HSE06@PBE predicts that Mg3Cd4SeTe6 (space group Cm) (+2% biaxial strain in the (001) plane) has a calculated smallest direct gap of 1.925 eV.
HSE03 predicts that AsP3 (space group Cm) (remark: doubtful: the step to a band edge, which was taken from another method's bands, may not hold here) has a calculated smallest direct gap of 0.454 eV.
GGA-PBE predicts that HfZr2TiO8 (space group Pm) (+1% uniaxial strain along [001], other dimensions held) has a calculated smallest direct gap of 3.639 eV.
rev-vdW-DF2 predicts that ordered GeSe₀.₇₅Te₀.₂₅ (space group Pm) has a calculated smallest direct gap of 0.560 eV.
GGA-PBEsol predicts that Si (elemental silicon) (space group C2/m) (biaxially strained by +1.6% in the (001) plane) (remark: doubtful: the gap is so narrow that the bands may be crossed or inverted) has a calculated smallest direct gap of 0.204 eV. In experiments on unstrained Si (Fd-3m), the smallest direct gap is 3.29 eV (single crystal, 300 K, low-field Schottky-barrier electroreflectance).
rev-vdW-DF2 gives ordered SnS₀.₆Se₁.₄ (space group P3m1) (biaxially strained by +1.5% in the (0001) plane) a calculated smallest direct gap of 0.513 eV.
r²SCAN gives WTeO6 (space group P4/mmm) (at 10 GPa) a calculated smallest direct gap of 1.993 eV.
GGA-PBE predicts that Cd₂Mg₅O₇ (space group I4/mmm) (biaxially strained by -1.5% in the (001) plane) has a calculated smallest direct gap of 2.448 eV.
HSE06@PBE predicts that MgO₃Zn₂ (space group Imm2) (biaxially strained by +1.6% in the (001) plane) has a calculated smallest direct gap of 3.264 eV. When MgO3Zn2 (alloy, P63mc) is measured, the band gap is 3.99 eV (film, optical transmission).
DFT-LDA gives AuGaI₄ (space group C2/m) (P = 3 GPa) (remark: doubtful: the gap is so narrow that the bands may be crossed or inverted) a calculated smallest direct gap of 0.271 eV.
GGA-PBE predicts that ordered GeTe₀.₅Se₀.₅ (space group R3m) has a calculated smallest direct gap of 0.630 eV.
PBEsol+D3 predicts that a sheet of As₂BrClO₂ has a calculated smallest direct gap of 2.761 eV.